{"compound": "Pt3 S2 Se4", "space_group": "Cm, no. 8", "method": "LDA", "electronic density of states near the Fermi level (within about 0.2 eV) [states/eV per atom]": 0.199}
{"compound": "In2GaAlO6", "space_group": "R3", "system": "+2% uniaxial strain along [0001], other dimensions held", "method": "revPBE", "harmonic average of the effective mass of holes over crystal directions [m_e]": 1.661}
{"compound": "Si clathrate VIII", "system": "under 1 GPa pressure", "method": "PBE0@PBE", "calculated smallest direct gap [eV]": 2.645, "lab value": "Si (Fd-3m) at ambient pressure: smallest direct gap = 3.5 eV (approximate value)"}
{"compound": "Fe2CoPt", "space_group": "R3m", "method": "EAM (force field)", "stiffness matrix element C44 [GPa]": 42.19, "Poisson's ratio ν_H in the Hill approximation": 0.369, "aggregate compressional wave velocity V_P [km s⁻¹]": 4.145, "shear sound speed (polycrystalline) [km s⁻¹]": 1.887, "θ_D from elastic constants [K]": 275.1}
{"compound": "L10 AuNi", "method": "WC", "remark": "doubtful", "mean Fermi velocity ⟨v_F⟩ [10⁵ m/s]": 2.660}
{"compound": "anatase TiO2", "method": "SCAN", "cell volume per atom [Å^3/atom]": 11.4, "lab value": "volume = 11.35 Å³/atom (298 K, diffraction)"}
{"compound": "GeVCSn", "space_group": "P-4m2", "method": "PBE", "E_form [eV atom⁻¹]": 0.54}
{"compound": "Se1 Te1 W1", "space_group": "P-3m1, no. 164", "method": "HSE06@PBE", "calculated smallest direct gap [eV]": 1.839}
{"compound": "Cr2PI", "space_group": "Pmn21", "system": "+2% uniaxial strain along [001]", "method": "PBE", "largest Cr–ligand distance in the first coordination shell [Å]": 2.472, "average transverse strain [%]": -0.599}
{"compound": "Sc2Ge2Se5", "space_group": "P-3m1", "method": "LDA (VWN)", "calculated energy band gap [eV]": 0.72}
{"compound": "Ge2 Pd3 Pt1 Sn2", "space_group": "Pm, no. 6", "method": "SevenNet-l3i5 (machine-learned potential)", "Voigt–Reuss–Hill shear modulus [GPa]": 20.35, "polycrystalline Young's modulus (Hill) [GPa]": 57.45}
{"compound": "CdGaGeH", "space_group": "P3m1", "method": "PET-OMat-S (machine-learned potential)", "E_form [eV atom⁻¹]": 0.25}
{"compound": "2H-SnS2", "space_group": "P-3m1", "system": "-1% uniaxial strain along [1-100]", "method": "GW (G0W0 from PBE)", "calculated energy band gap [eV]": 2.03, "lab value": "unstrained SnS2 (hexagonal, P-3m1): band gap = 2.3 eV"}
{"compound": "Bi1 Fe2 P1", "space_group": "P-6m2, no. 187", "method": "PBEsol", "magnetic moment per atom [μB/atom]": 0.53}
{"compound": "cubic double perovskite Sr2GaSbO6", "system": "+2% (110) biaxial strain, out-of-plane dimension fixed", "method": "rSCAN", "remark": "doubtful", "harmonic average of the effective mass of holes over crystal directions [m_e]": 1.021}
{"compound": "GeSi11", "space_group": "P-4m2", "method": "revPBE", "harmonic average of the effective mass of holes over crystal directions [m_e]": 0.207}
{"compound": "Mo1 W6", "space_group": "Fmmm, no. 69", "system": "+0.75% axial strain in the [010] direction", "method": "EAM (force field)", "strain energy E_s [meV per atom]": 1.094, "uniaxial stress σ (positive in tension) [GPa]": 2.954}
{"compound": "Nb1 Se2", "space_group": "R3m, no. 160", "system": "keeping the NbS2 lattice", "method": "PBE+D3(BJ)", "product of resistivity and electron mean free path in the ab plane [10⁻¹⁶ Ω m²]": 10.73, "ρλ figure of merit for c-axis transport [10⁻¹⁶ Ω m²]": 110.6}
{"compound": "α-LiH2N", "space_group": "I-4, no. 82", "system": "under +1.5% shear between [001] and [110]", "method": "PBEsol", "average nearest-neighbor distance [Å]": 1.295, "shortest bond length from H to its first coordination sphere [Å]": 1.036, "largest H–ligand distance in the first coordination shell [Å]": 1.038}
{"compound": "Cu1 K1 S4 Y2", "space_group": "Cmcm, no. 63", "system": "under biaxial strain of -1% in the (001) plane", "method": "PBEsol", "largest K–ligand distance in the first coordination shell [Å]": 3.157, "out-of-plane strain ε_⊥ for the (001) orientation [%]": 0.651}
{"compound": "As1 In6 Sb5", "space_group": "P-4m2, no. 115", "method": "WC", "calculated energy band gap [eV]": 0.00}
{"compound": "CdMnPI", "space_group": "Cm", "system": "+2% biaxial strain in the (001) plane", "method": "rSCAN", "electronic density of states near the Fermi level (within about 0.4 eV) [states/eV per atom]": 0.199, "highest spin magnetic moment among all atomic sites [μB]": 3.838}
{"compound": "EuSrTi2O6", "space_group": "I-42m", "system": "+2% biaxial strain in the (100) plane", "method": "PBEsol", "lattice parameter c [Å]": 7.998, "ρ_calc [g/cm3]": 5.983, "average nearest-neighbor distance [Å]": 2.087, "shortest bond length from Eu to its first coordination sphere [Å]": 2.531, "largest Eu–ligand distance in the first coordination shell [Å]": 3.049, "out-of-plane strain ε_⊥ for the (100) orientation [%]": -1.441}
{"compound": "CoPtGeSi", "space_group": "Pm", "method": "PBE", "ρ_calc [g/cm3]": 10.37, "average nearest-neighbor distance [Å]": 2.353, "unit-cell edge length a [Å]": 5.420, "cell parameter along the b axis [Å]": 3.456, "lattice parameter c [Å]": 6.065, "interaxial angle β in the conventional cell [degrees]": 90.74}
{"compound": "Al2 N1 P1", "space_group": "P3m1, no. 156", "system": "+2.4% axial strain in the [1-100] direction", "method": "PET-OMAD-S (machine-learned potential)", "remark": "without LO-TO splitting", "maximum zone-center phonon frequency (no LO-TO splitting) [1/cm]": 635}
{"compound": "rock-salt TiC", "space_group": "Fm-3m", "method": "PBEsol", "unit-cell edge length a [Å]": 4.295, "ρ_calc [g/cm3]": 5.021, "average nearest-neighbor distance [Å]": 2.147, "lab value": "a = 4.327 Å, density = 4.93 g/cm³ (cubic, 293 K)"}
{"compound": "F2 Na2 Ni2 O3", "space_group": "C2, no. 5", "method": "PBE+U", "cell volume per atom [Å^3/atom]": 14.9}
{"compound": "Cu2 F1 P1", "space_group": "R-3m, no. 166", "method": "PBE", "electronic density of states near the Fermi level (within about 0.2 eV) [states/eV per atom]": 0.325, "mean Fermi velocity ⟨v_F⟩ [10⁵ m/s]": 5.754}
{"compound": "WZ InP", "method": "revPBE", "calculated smallest direct gap [eV]": 0.604, "lab value": "InP (P63mc): band gap = 1.42 eV (nanostructure, 300 K, photoluminescence)"}
{"compound": "C", "space_group": "Fd-3m, no. 227", "method": "optB88-vdW", "calculated smallest direct gap [eV]": 5.674, "lab value": "smallest direct gap = 7.12 eV (diamond, natural diamond, onset of direct absorption, optical absorption)"}
{"compound": "10H-ZnS", "space_group": "P63mc, no. 186", "system": "+1.5% (0001) biaxial strain, out-of-plane dimension fixed", "method": "Stillinger-Weber (force field)", "strain energy E_s [meV per atom]": 4.395, "⟨σ_∥⟩ (tension positive) [GPa]": 2.269}
{"compound": "rock-salt ScN", "method": "MACE-MPA-0 (machine-learned potential)", "cell volume per atom [Å^3/atom]": 11.5, "lab value": "volume = 10.94 Å³/atom (diffraction)"}